With r2SCAN, we obtain for CoCuPd$_{8}$ [Cmmm, #65] (pressurized to 6 GPa) a unit cell dimension a of 3.874 angstrom, a length of lattice vector b of 18.50 angstrom, a unit-cell parameter c of 3.875 angstrom, a D$_{calc}$ of 11.65 g cm⁻³, a mean distance to the closest neighbouring atom of 2.637 angstrom and a minimum first-shell distance around Pd of 2.569 angstrom. Calculations on VP$_{2}$ (vanadium diphosphide) [C2/m, #12] (+1.6% uniaxial deformation along [001]) with r2SCAN yield a unit cell dimension a of 8.423 angstrom, a length of lattice vector b of 3.102 angstrom, a unit-cell parameter c of 7.272 angstrom, a D$_{calc}$ of 4.540 g cm⁻³, a mean distance to the closest neighbouring atom of 2.372 angstrom and a minimum first-shell distance around V of 2.424 angstrom. Experiment gives VP2 (C2/m) a = 8.463, b = 3.105, c = 7.169 Å (Rietveld refinement of powder XRD, on the paper's own axes). Experiment gives unstrained VP2 (C2/m) a density of 4.557 g/cm³ (X-ray). With r2SCAN, we obtain for NbMoRuC [P-6m2] a unit cell dimension a of 3.024 angstrom, a unit-cell parameter c of 13.45 angstrom, a D$_{calc}$ of 9.413 g cm⁻³ and a mean distance to the closest neighbouring atom of 2.283 angstrom. With r2SCAN, we obtain for TiTaAl2 [P2/m] a unit cell dimension a of 5.018 angstrom, a length of lattice vector b of 2.846 angstrom, a unit-cell parameter c of 5.061 angstrom, a D$_{calc}$ of 6.991 g cm⁻³, a mean distance to the closest neighbouring atom of 2.829 angstrom and a conventional unit cell angle β of 111.7 deg. With r2SCAN, we obtain for SrPdO$_{3}$ [C2/m, #12] (-1% equibiaxial strain in (010)) a unit cell dimension a of 9.577 angstrom, a length of lattice vector b of 5.471 angstrom, a unit-cell parameter c of 5.282 angstrom, a D$_{calc}$ of 5.998 g cm⁻³, a mean distance to the closest neighbouring atom of 2.099 angstrom and a minimum first-shell distance around Pd of 1.993 angstrom. With r2SCAN, we obtain for YZn$_{3}$Co$_{2}$ [Cmmm, #65] a unit cell dimension a of 4.902 angstrom, a length of lattice vector b of 9.111 angstrom, a unit-cell parameter c of 4.122 angstrom, a D$_{calc}$ of 7.269 g cm⁻³ and a mean distance to the closest neighbouring atom of 2.554 angstrom. Calculations on ClF (chlorine monofluoride) [P2$_{1}$/c, #14] (pressurized to 1.5 GPa) with HSE06+D3 yield a unit cell dimension a of 6.187 angstrom, a length of lattice vector b of 3.863 angstrom, a unit-cell parameter c of 6.374 angstrom, a D$_{calc}$ of 2.452 g cm⁻³, a mean distance to the closest neighbouring atom of 1.626 angstrom and a minimum first-shell distance around Cl of 1.626 angstrom. Calculations on Sn$_{2}$Ge$_{3}$ [C2/m, #12] with r2SCAN yield a unit cell dimension a of 14.08 angstrom, a length of lattice vector b of 4.275 angstrom, a unit-cell parameter c of 10.46 angstrom, a D$_{calc}$ of 5.501 g cm⁻³, a mean distance to the closest neighbouring atom of 2.539 angstrom and a conventional unit cell angle β of 119.1 deg.